DFT results

Ba3ZrTi2O9 (Cmm2), +1.6% biaxial strain in the (100) plane by rigid-ion Morse (force field) (remark: doubtful) → cell volume per atom 14 Å^3/atom
hcp technetium, ε_[1-100] = -1.2%, uniaxial by PET-OMAD-S (machine-learned potential) → cell volume per atom 14 Å^3/atom; vs expt.: unstrained Tc (P63/mmc): volume 14.30 Å³/atom (diffraction)
CdSeO3 (Pnma), +3.38% shear strain between [010] and [100] by HSE06@PBE → theoretical band gap 4.6 eV
omega-phase titanium by DFT-PBEsol → cell volume per atom 16 Å^3/atom; vs expt.: Ti (P63/mmc): volume 17.64 Å³/atom (diffraction)
SnGeSi2O8 (Imm2), at 5 GPa by DFT-PBEsol → cell volume per atom 9 Å^3/atom
PtNiGe2 (Pmn21) by DFT-PBEsol → DOS at the Fermi level 0.324 states/eV per atom
VCaAsO6 (Cm) by DFT-PBEsol → ΔH_f -2.2 eV per atom
Sn2S3Se, sheet, +6% uniaxial strain along a shortest lattice vector by DFT-r2SCAN → strain-induced change in total energy 26.48 meV/atom, uniaxial stress as force per unit width (positive for tension) 3.311 N/m